Mn5Ni [P-62m], (10-10) surface, 11.1 Å film / PBEsol (remark: doubtful) / average nearest-neighbor distance ⟨d_NN⟩ 2.386 Å / film thickness (nucleus to nucleus) 10.15 Å / minimum interatomic distance 2.368 Å
Ca2ScAg3 [P4/mmm] / HSE06 / E_f -0.25 eV per atom
hexagonal beta-CuCNS, nitrogen-site silicon, 1/8 substitution / HSE06+D3(BJ) / calculated width of the largest electronic gap close to E_F 1.940 eV / calculated E_LUMO − E_HOMO 0.000 eV / total magnetization of the cell 1 μB / maximum local spin moment 0.147 μB; vs measured: undoped CuCNS (P63mc): band gap = 3.6 eV
Mg3PdAl3Ge2 [P-62m], (10-10) surface, 17.5 Å film / PBEsol / WF 3.95 eV